DFT results

crystal & symmetry & theory & remark & calculated band-gap energy [eV] & expt. \\
\hline
Bi$_{2}$I$_{4}$O$_{13}$ & P2$_{1}$2$_{1}$2$_{1}$ & DD-r2SCANH with spin-orbit coupling & - & 4.70 & - \\
gallium(III) telluride & Cc & HSE06 & - & 1.28 & Ga2Te3 (sphalerite type, F-43m): band gap = 1.1 eV \\
Zn$_{3}$BeS$_{4}$ & R3m & HSE06 & - & 3.83 & - \\
NaLiGe$_{4}$O$_{9}$ & Pca2$_{1}$ & HSE06 & - & 4.81 & - \\
Ag$_{2}$BeSiS$_{4}$ & I-4 & r2SCAN & - & 2.70 & - \\
gamma-tungsten oxide (W$_{18}$O$_{49}$) & - & HSE06 & - & 0.00 & - \\
wolframite indium tantalate & P2/c & an optimally tuned hybrid with spin-orbit coupling & - & 5.88 & - \\
ottemannite tin sesquisulfide & - & DD-RSH-CAM with spin-orbit coupling & - & 1.10 & band gap = 1.14 eV (powder, optical measurement) \\
Ca$_{32}$Ti$_{7}$WN$_{32}$ & P1 & r2SCANh & - & 0.63 & - \\
Tl$_{3}$LaO$_{6}$ & P2$_{1}$/m & HSE06 & - & 1.25 & - \\
Cs2Ag2ZrTe4 & C222 & G0W0 with spin-orbit coupling & - & 2.37 & - \\
neodymium(III) sulfide & Pnma & r2SCAN & 4f levels left out & 1.10 & Nd2S3 (phase not stated): band gap = 2.7 eV \\
Mg$_{2}$CdS$_{3}$ & Cmc2$_{1}$ & HSE06 & - & 3.69 & - \\
BABF & P-62c & r2SCAN+rVV10 & - & 7.28 & optical gap = 7.52 eV (UV absorption edge) \\
ZnInON & Pca2$_{1}$ & HSE06 with spin-orbit coupling & - & 1.36 & - \\
Bi24HfGeO40 & P23 & HSEsol & - & 3.44 & - \\
CoGe$_{53}$ & F-43m & r2SCAN & - & 0.00 & - \\
SrTi(BO$_{3}$)$_{2}$ & R-3 & HSE06 & - & 4.83 & - \\
La$_{2}$TiO$_{5}$ & Cmcm & DD-r2SCANH with spin-orbit coupling & - & 5.69 & - \\
K$_{3}$Cu$_{3}$As$_{2}$ & R-3m & HSE06 & - & 2.03 & - \\
Ba$_{4}$IrO$_{6}$ & R-3c & HSE06 & - & 1.56 & - \\
Sr$_{16}$Nb$_{7}$AsO$_{24}$N$_{8}$ & Amm2 & HSE06 & - & 1.50 & - \\
PdIn$_{12}$V$_{3}$O$_{28}$ & P1 & HSE06 & - & 1.21 & - \\
BeCN2 & I-4m2 & HSE06 & - & 5.02 & - \\
ordered PbSe$_{0.25}$S$_{0.75}$ & R-3m & HSE06 & - & 0.78 & - \\
Cu3TaTe4 & P-43m & HSE06 & - & 1.73 & - \\
HfAgGa$_{2}$ & P4/mmm & r2SCAN & - & 0.00 & - \\
Sr$_{8}$Al$_{12}$O$_{24}$TeSe & P-43m & HSE06 & - & 3.89 & - \\
CaInBr$_{3}$ & Cmcm & G0W0 with spin-orbit coupling & - & 4.90 & - \\
Gd$_{2}$ReO$_{5}$ & P4/n & HSE06 & - & 2.05 & - \\
BaBi$_{2}$O$_{4}$ & C2/c & HSE06 & - & 3.94 & - \\
Sc$_{3}$RhO$_{6}$ & R-3 & HSE06 & - & 3.86 & - \\